{"compound": "S1 Se5 Sn3", "space_group": "P3m1", "system": "+2% biaxial strain in the (0001) plane", "method": "PBE+D3(BJ)", "lattice parameter a [Å]": 3.889, "unit-cell parameter c [Å]": 17.49, "theoretical density [g/cm^3]": 5.678, "average nearest-neighbor distance [Å]": 2.723, "minimum distance from Se to its nearest neighbors [Å]": 2.738, "longest center-to-vertex distance in the Se coordination polyhedron [Å]": 2.746}
{"compound": "B2 Co9 Fe4 Y3", "space_group": "P6/mmm", "method": "PBE", "lattice parameter a [Å]": 5.044, "unit-cell parameter c [Å]": 10.66}
{"compound": "RbKBrI", "space_group": "P4/mmm", "method": "PBE", "lattice parameter a [Å]": 5.011, "unit-cell parameter c [Å]": 7.210, "theoretical density [g/cm^3]": 3.039, "average nearest-neighbor distance [Å]": 3.543, "minimum distance from Br to its nearest neighbors [Å]": 3.543, "longest center-to-vertex distance in the Br coordination polyhedron [Å]": 3.605}
{"compound": "Ag2 Al1 Cu1", "space_group": "P3m1", "system": "at 5 GPa", "method": "r2SCAN", "lattice parameter a [Å]": 2.808, "unit-cell parameter c [Å]": 8.648, "theoretical density [g/cm^3]": 8.609, "average nearest-neighbor distance [Å]": 2.604, "mean distance between the aluminum site and the 12 closest atoms [Å]": 2.711}
{"compound": "AuTe2I", "space_group": "Pmma", "system": "-3% biaxial strain in the (010) plane", "method": "r2SCAN", "lattice parameter a [Å]": 12.60, "lattice constant b [Å]": 4.161, "unit-cell parameter c [Å]": 4.661, "theoretical density [g/cm^3]": 7.870, "average nearest-neighbor distance [Å]": 2.872, "minimum distance from Au to its nearest neighbors [Å]": 2.715, "measured": "AuTe2I (Pmma): a = 12.579, b = 4.056, c = 4.741 Å (diffraction, on the paper's own axes)"}
{"compound": "Fe1 O8 V3 Zn2", "space_group": "C2/m", "method": "PBE+U", "lattice parameter a [Å]": 10.49, "lattice constant b [Å]": 6.033, "unit-cell parameter c [Å]": 6.043, "cell angle beta (conventional cell) [°]": 125.0}
{"compound": "Sr2ZrTiO6", "space_group": "Amm2", "system": "started as Amm2", "method": "PBE", "lattice parameter a [Å]": 8.017, "lattice constant b [Å]": 5.789, "unit-cell parameter c [Å]": 5.860, "theoretical density [g/cm^3]": 5.010, "average nearest-neighbor distance [Å]": 2.079, "minimum nearest-neighbour distance for Ti [Å]": 1.856}
{"compound": "S2 Y1 Zr1", "space_group": "R3̄m", "system": "at 3 GPa", "method": "PBE", "lattice parameter a [Å]": 3.773, "unit-cell parameter c [Å]": 18.39, "theoretical density [g/cm^3]": 5.368, "average nearest-neighbor distance [Å]": 2.644, "minimum distance from Y to its nearest neighbors [Å]": 2.703, "longest center-to-vertex distance in the Y coordination polyhedron [Å]": 2.703}
{"compound": "Pt2Si", "space_group": "I4/mmm", "system": "+0.8% biaxial strain in the (110) plane", "method": "PBE", "lattice parameter a [Å]": 3.976, "unit-cell parameter c [Å]": 6.068, "theoretical density [g/cm^3]": 14.48, "average nearest-neighbor distance [Å]": 2.501, "minimum distance from Si to its nearest neighbors [Å]": 2.501, "longest center-to-vertex distance in the Si coordination polyhedron [Å]": 2.501, "measured": "unstrained Pt2Si (α, ZrH2 type, I4/mmm): density = 15.196 g/cm³ (at 34 at.% Si, X-ray density); unstrained Pt2Si (I4/mmm): a = 3.948, c = 5.963 Å (diffraction)"}
{"compound": "Ta3Ru5B2", "space_group": "P4/mbm", "method": "PBE", "lattice parameter a [Å]": 9.450}
{"compound": "Ge1 O6 Si2", "space_group": "C2", "method": "PBE", "lattice parameter a [Å]": 8.796, "lattice constant b [Å]": 4.995, "unit-cell parameter c [Å]": 5.570, "theoretical density [g/cm^3]": 3.051, "average nearest-neighbor distance [Å]": 1.645, "cell angle beta (conventional cell) [°]": 90.66}
{"compound": "Mn2FeNi9", "space_group": "P4/mmm", "method": "PBE", "lattice parameter a [Å]": 3.561, "unit-cell parameter c [Å]": 10.68, "theoretical density [g/cm^3]": 8.507, "average nearest-neighbor distance [Å]": 2.506}
{"compound": "Mg5 Pb1 Se1 Te5", "space_group": "P3m1", "method": "PBE", "lattice parameter a [Å]": 4.571, "unit-cell parameter c [Å]": 23.23, "theoretical density [g/cm^3]": 4.131, "average nearest-neighbor distance [Å]": 2.786}
{"compound": "Hg1 O2 Pb1", "space_group": "Pmma", "method": "PBE", "lattice parameter a [Å]": 4.879, "lattice constant b [Å]": 5.021, "theoretical density [g/cm^3]": 10.74, "average nearest-neighbor distance [Å]": 2.364}
{"compound": "Al3 As2 P1", "space_group": "Imm2", "system": "at 1.5 GPa", "method": "PBE", "lattice parameter a [Å]": 3.978, "lattice constant b [Å]": 11.93, "unit-cell parameter c [Å]": 5.618, "theoretical density [g/cm^3]": 3.262, "average nearest-neighbor distance [Å]": 2.406, "minimum distance from P to its nearest neighbors [Å]": 2.376}
{"compound": "Al1 Ga1 O6 Sc2", "space_group": "Cm", "system": "-1.5% uniaxial strain along [100]", "method": "PBEsol", "lattice parameter a [Å]": 11.52, "lattice constant b [Å]": 3.114, "unit-cell parameter c [Å]": 5.847, "theoretical density [g/cm^3]": 4.489, "average nearest-neighbor distance [Å]": 1.910, "minimum distance from O to its nearest neighbors [Å]": 1.784}